r2SCAN run on rhombohedral BaGeF₆ [No. 166] finished: volume = 13.9 Å³ per atom [measured: volume = 13.63 Å³/atom (diffraction)]
r2SCAN run on NbAl5 [C2/m] finished: volume = 16.1 Å³ per atom
r2SCAN run on Y3Zr9Pt9Au3Sb16 [R3] finished: volume = 21.9 Å³ per atom
r2SCAN run on hexagonal MgB [No. 194], treated as non-magnetic finished: volume = 13.1 Å³ per atom
r2SCAN+rVV10 run on trigonal InSCl [No. 156] finished: volume = 27.7 Å³ per atom
vdW-DF3-opt2 run on orthorhombic CuS₂ [No. 58] finished: volume = 16.3 Å³ per atom [measured: CuS2 (P21): volume = 15.50 Å³/atom (293 K, diffraction)]
PBEsol run on monoclinic Cu₇MgGe₈O₂₄ [No. 10] finished: volume = 12.4 Å³ per atom
r2SCAN run on Cd2Si2As3P [C2] finished: volume = 23.2 Å³ per atom
r2SCAN run on hexagonal W₃MoC₃ [No. 186] finished: volume = 11.3 Å³ per atom
HSE06 run on rhombohedral YIr(BO₃)₂ [No. 148] finished: volume = 10.5 Å³ per atom
r2SCAN run on 2H-LiNbS₂ finished: volume = 15.9 Å³ per atom [measured: volume = 15.49 Å³/atom (diffraction)]
r2SCAN+U+rVV10 run on lepidocrocite (FeO(OH)) [No. 36] finished: volume = 9.2 Å³ per atom [measured: volume = 9.32 Å³/atom (diffraction)]
r2SCAN run on cubic V₃OsN [No. 221] finished: volume = 11.8 Å³ per atom
r2SCAN run on trigonal SrC₃Br [No. 164] finished: volume = 18.6 Å³ per atom
r2SCAN run on orthorhombic CoBe₂Al₄ [No. 63] finished: volume = 12.4 Å³ per atom
r2SCANh run on cubic La₂Pt₂O₇ [No. 227] finished: volume = 13.2 Å³ per atom
r2SCAN+rVV10 run on vacancy-ordered double perovskite Cs₂PtI₆ finished: volume = 40.4 Å³ per atom [measured: volume = 40.73 Å³/atom (diffraction)]
r2SCAN run on monoclinic NiPd₃O₈ [No. 12] finished: volume = 10.0 Å³ per atom
r2SCAN run on trigonal Sc₆Sn₂O [No. 164] finished: volume = 19.9 Å³ per atom
r2SCAN run on monoclinic Na₂PbNiO₄ [No. 15] finished: volume = 11.8 Å³ per atom
r2SCAN+rVV10 run on hexagonal MgSe [No. 194] finished: volume = 24.3 Å³ per atom
r2SCAN run on ScZr4C4O [I4/m] finished: volume = 12.8 Å³ per atom
r2SCAN+rVV10 run on hexagonal PdPt₂Te₃ [No. 194] finished: volume = 21.6 Å³ per atom
HSE06 run on rhombohedral La₂O₃ [No. 167] finished: volume = 17.6 Å³ per atom [measured: La2O3 (Ia-3): volume = 18.62 Å³/atom (diffraction)]